[PET-OMat-S (machine-learned potential)] KAsS2 (space group R-3m): C44 = 27.47 GPa, νH = 0.242, longitudinal acoustic velocity (polycrystalline average) = 5.175 km s⁻¹, aggregate shear-wave velocity VS = 3.017 km s⁻¹, Debye temperature from elastic constants = 347.7 K
[PBEsol] SnAg (space group I41/amd): C44 = -1.15 GPa
[PBEsol] cubic rhenium(VI) oxide (space group Pm-3m), at 15 GPa: C44 = 62.35 GPa, νH = 0.313, longitudinal acoustic velocity (polycrystalline average) = 8.173 km s⁻¹, aggregate shear-wave velocity VS = 4.266 km s⁻¹, Debye temperature from elastic constants = 609.3 K; vs experimental value: ReO3 (ReO3 type, Pm-3m) at ambient pressure: C44 68 GPa (single crystal, 303 K, free vibration resonance), Debye temperature 460 K (calorimetric, from low-temperature specific heat); ReO3 (cubic, Pm-3m) at ambient pressure: Poisson's ratio 0.212 (300 K, Hill average from single-crystal elastic constants, ultrasonic pulse)
[PET-OMAD-S (machine-learned potential)] ω-titanium, at 3 GPa: C44 = 42.19 GPa, νH = 0.300, longitudinal acoustic velocity (polycrystalline average) = 6.298 km s⁻¹, aggregate shear-wave velocity VS = 3.365 km s⁻¹, Debye temperature from elastic constants = 443.9 K; vs experimental value: Ti (P6/mmm) at ambient pressure: C44 70.5 GPa (300 K, measured polycrystal stiffness); Ti (P63/mmc) at ambient pressure: Poisson's ratio 0.32 (polycrystal, 295 K), longitudinal speed of sound 6100 m/s (298 K), transverse speed of sound 3.125 km/s (298 K); Ti (phase not stated) at ambient pressure: Debye temperature 420 K (mostly from low-temperature calorimetry)
[MACE-MPA-0 (machine-learned potential)] Co2RhW (space group P4/mmm): C44 = 191.8 GPa, νH = 0.260, longitudinal acoustic velocity (polycrystalline average) = 6.096 km s⁻¹, aggregate shear-wave velocity VS = 3.470 km s⁻¹, Debye temperature from elastic constants = 492.3 K
[PET-OMAD-S (machine-learned potential)] YScN2 (space group R3m): C44 = 31.19 GPa, νH = 0.367, longitudinal acoustic velocity (polycrystalline average) = 6.455 km s⁻¹, aggregate shear-wave velocity VS = 2.956 km s⁻¹, Debye temperature from elastic constants = 393.9 K
[PET-OMAD-S (machine-learned potential)] ordered In0.5Al0.5P (space group P3m1): C44 = 28.91 GPa, νH = 0.297, empirically estimated Vickers hardness = 5.163 GPa, longitudinal acoustic velocity (polycrystalline average) = 5.655 km s⁻¹, aggregate shear-wave velocity VS = 3.038 km s⁻¹, Debye temperature from elastic constants = 356.0 K
[PET-OMat-S (machine-learned potential)] hexagonal NiSe (space group P63/mmc): C44 = 23.45 GPa, νH = 0.385, longitudinal acoustic velocity (polycrystalline average) = 4.445 km s⁻¹, aggregate shear-wave velocity VS = 1.920 km s⁻¹, Debye temperature from elastic constants = 259.6 K
[PBEsol] AlBNAs (space group R3m), -3% biaxial strain in the (0001) plane: C44 = 58.06 GPa, strain-induced change in total energy = 28.88 meV atom⁻¹, average in-plane stress (tensile positive) = -12.48 GPa, νH = 0.282, longitudinal acoustic velocity (polycrystalline average) = 8.287 km s⁻¹, aggregate shear-wave velocity VS = 4.564 km s⁻¹
[SevenNet-l3i5 (machine-learned potential)] NbWC (space group R3m): C44 = 62.27 GPa, νH = 0.366, longitudinal acoustic velocity (polycrystalline average) = 4.968 km s⁻¹, aggregate shear-wave velocity VS = 2.281 km s⁻¹, Debye temperature from elastic constants = 320.3 K
[PET-OMAD-S (machine-learned potential)] indium mononitride (space group Cmc21): C44 = 42.78 GPa, νH = 0.333, longitudinal acoustic velocity (polycrystalline average) = 5.305 km s⁻¹, aggregate shear-wave velocity VS = 2.654 km s⁻¹, Debye temperature from elastic constants = 355.3 K; vs experimental value: InN (wurtzite, P63mc): Debye temperature 660 K (calorimetric, calorimetry)
[MACE-MPA-0 (machine-learned potential)] GaIn2As2Sb (space group I-4m2): C44 = 30.45 GPa, νH = 0.311, empirically estimated Vickers hardness = 3.171 GPa, longitudinal acoustic velocity (polycrystalline average) = 3.801 km s⁻¹, aggregate shear-wave velocity VS = 1.990 km s⁻¹, Debye temperature from elastic constants = 213.8 K